Calculated properties

CsAsO2 in P21; HSE06; calculated least direct gap 4.80 eV
Li3SbS4 in Pmn21; HSE06; calculated least direct gap 3.42 eV
bismuth tantalate in Pnna, orthorhombic; HSE06; calculated least direct gap 4.56 eV; calculated band gap with spin-orbit coupling 4.26 eV; density 9.05 g/cm³; energy above competing phases -34 meV/atom; vs experiment: BiTaO4 (P-1): band gap = 2.77 eV (powder, UV-visible diffuse reflectance); BiTaO4 (phase not stated): band gap = 2.7 eV, density = 9.149 g/cm³ (from XRD lattice parameters)
F₂O₃ScTa in Cc, monoclinic; HSE06; calculated least direct gap 5.28 eV; calculated band gap with spin-orbit coupling 5.19 eV
Br₂Cl₄K₂Se in I4/m, tetragonal; HSE06; calculated least direct gap 3.19 eV
BrF₃Rb₂ in C2/m, monoclinic; HSE06; calculated least direct gap 5.05 eV
AsCuSr in P6₃/mmc, hexagonal; HSE06; calculated least direct gap 0.94 eV; density 5.55 g/cm³; energy above competing phases -138 meV/atom
AgTe₂Tm in P3̄m1, trigonal; HSE06 (remark: 4f levels left out); calculated least direct gap 1.87 eV
ThZrI4 in P21/m; r2SCAN+rVV10; calculated least direct gap 0.31 eV
BeO₈P₂Sn in P4̄, tetragonal; HSE06; calculated least direct gap 5.01 eV
CsRbSe in P4/nmm, tetragonal; HSE06; calculated least direct gap 2.77 eV
Ca₃Sn₄Te₇ in R3̄m, rhombohedral; HSE06; calculated least direct gap 1.10 eV
lithium hexafluoroarsenate in R3̄, rhombohedral; HSE06; calculated least direct gap 8.39 eV
HgF·H₂O in Cmmm, orthorhombic; HSE06; calculated least direct gap 3.52 eV
BiCl₂LaO₂ in P4/nmm, tetragonal; HSE06; calculated least direct gap 3.37 eV
2H-tungsten ditelluride; HSE06; calculated least direct gap 1.35 eV
O₅RbTi₂Tl in Cm, monoclinic; HSE06; calculated least direct gap 3.84 eV
perovskite cadmium metastannate; HSE06; calculated least direct gap 2.61 eV; calculated band gap with spin-orbit coupling 2.61 eV; density 7.68 g/cm³; energy above competing phases 29 meV/atom; vs experiment: band gap = 3.0 eV (powder), density = 7.615 g/cm³ (perovskite type, X-ray cell volume)
NaP₂RbSn₂ in P3̄m1, trigonal; HSE06; calculated least direct gap 0.98 eV
sodium hexachlorohafnate in P3̄1m, trigonal; HSE06; calculated least direct gap 5.55 eV
lead iodide in Pbcn, orthorhombic; r2SCAN+rVV10; calculated least direct gap 2.37 eV; vs experiment: PbI2 (hexagonal, P-3m1): band gap = 2.3 eV (300 K, direct)
AgAsCl₆K₂ in Fm3̄m, cubic; HSE06; calculated least direct gap 3.22 eV
AlCH in P4/nmm, tetragonal; HSE06; calculated least direct gap 1.72 eV
LiMnN₂ in P6₃/mmc, hexagonal; HSE06; calculated least direct gap 1.13 eV